Computed values

crystal; space group; system; theory; remark; result; experimental value
Hf1 La1 Na1 O6 Zr1; F-43m, #216; -; SevenNet-0 (machine-learned potential); -; formation energy per atom -3.1 eV per atom; -
Al1 B1 N1 P1; P3m1, #156; -; rev-vdW-DF2; -; average volume per atom 14 Å³ per atom; -
GaAl2Sb3; P3m1; +1.2% uniaxial strain along [0001]; GW (G0W0@PBE); -; computed min. direct gap 0.843 eV; -
O6 Pb2 Ti1 Zr1; P4/mmm, #123; pressurized to 2.5 GPa; GGA-PBEsol; -; change in cell volume -1.362 %; -
3R-GaSe; -; -; HSE06@PBE; -; computed energy gap 1.4 eV; band gap = 2.0 eV
Si1 Sn1 Te1; P4/nmm, #129; ε_biax = +0.8% in the (001) plane; rev-vdW-DF2; -; "density of electronic states g(E) within roughly 0.2 eV on either side of the Fermi level 0.452 states/eV per atom; mean in-plane normal stress in the tension-positive convention 0.800 GPa"; -
BN; F-43m; -1% biaxial strain in the (001) plane; GGA-PBE; -; static dielectric constant ε0 7; unstrained BN (zincblende, F-43m): static permittivity = 7.1
Mn9 Sm1 Sn4; I4/mcm, #140; -; GGA-PBE; -; average volume per atom 17 Å³ per atom; -
Al1 Cu1 Tl1; Fmmm, #69; -; PET-MAD-S 1.6 (machine-learned potential); doubtful: it relaxed to a cell whose proportions differ from the given one's by over 8%; average volume per atom 21 Å³ per atom; -
Al1 In3 O6; R3, #146; under uniaxial strain of +1.5% in the [1-100] direction, other dimensions fixed; GGA-PBEsol; -; electron effective mass m* 0.20 m_e; -
SiPb; Pm-3m; -; PW91; -; density of electronic states g(E) within roughly 0.2 eV on either side of the Fermi level 0.617 states/eV per atom; -
B1 Cd1 Sc3; Pm-3m, #221; pressurized to 6 GPa; GGA-PBEsol; -; computed energy gap 0.0 eV; -
NiHfO3; R3c; -; SevenNet-l3i5 (machine-learned potential); -; "arithmetic mean of the Voigt and Reuss shear moduli 71.06 GPa; Young's modulus (Voigt–Reuss–Hill average) 187.8 GPa; Poisson's ratio (Hill) 0.322; polycrystalline P-wave velocity 5.710 km/s; S-wave velocity of the polycrystalline material 2.928 km/s; Debye characteristic temperature from elastic data 433.5 K"; -
γ-Ge3N4; Fd-3m, #227; ε_biax = +1.5% in the (001) plane, all other strains zero; PET-MAD-S 1.6 (machine-learned potential); -; "strain energy 7.033 meV atom⁻¹; mean in-plane normal stress in the tension-positive convention 7.363 GPa"; -
Ge1 O4 Si1; Cmmm, #65; -; r2SCAN meta-GGA; -; computed energy gap 4.1 eV; -
ZnAl2O4 spinel; -; ε_biax = +3% in the (001) plane, all other strains zero; GGA-PBE; -; "strain energy 20.79 meV atom⁻¹; mean in-plane normal stress in the tension-positive convention 10.98 GPa"; -
Ge2Ga2Te5; R3m; +1.5% biaxial strain in the (0001) plane, other dimensions held; rev-vdW-DF2; -; "strain energy 3.760 meV atom⁻¹; mean in-plane normal stress in the tension-positive convention 1.495 GPa"; -
Ba2LaSbO6; R-3; +2.25% shear strain between [1-100] and [11-20]; HSE06@PBE; doubtful: the k-points may have missed a band edge, or a crossing of bands; computed min. direct gap 6.008 eV; -
δ-Ni5Ga3; -; -; PET-OMat-S (machine-learned potential); -; average volume per atom 12 Å³ per atom; volume = 11.92 Å³/atom (diffraction)
La2 O6 Sn1 Zn1; R-3, #148; -; GGA-PBEsol; doubtful; hole effective mass (harmonic mean over directions) 1.142 m_e; -
F2 H1 In1; P4/mmm, #123; ε_biax = -1.5% in the (001) plane; GGA-PBE; -; computed energy gap 1.0 eV; -
ScTaO4; P-4m2; at 4.5 GPa; HSE06 hybrid DFT; -; computed energy gap 4.1 eV; -
K1 Nd1 Te2; R-3m, #166; -; GGA-PBE; -; computed energy gap 0.0 eV; -
Co1 F6 Ti1; Fm-3m, #225; keeping the CoZrF6 lattice; GGA-PBEsol; doubtful: the run may have ended in a false, metastable or unconverged electronic or spin state; computed energy gap 0.0 eV; -